Computed values

| Crystal | Space group | Case | Functional | Remark | Volume [Å³ per atom] | expt. |
|---|---|---|---|---|---|---|
| PtRu3 | Pmmm | - | PET-MAD-S 1.6 (machine-learned potential) | - | 13.9 | - |
| Na3As-type Li3P | - | +2% equibiaxial strain in (11-20) | GGA-PBEsol | doubtful | 14.8 | unstrained Li3P (P63/mmc): volume = 14.63 Å³/atom (167 K, diffraction) |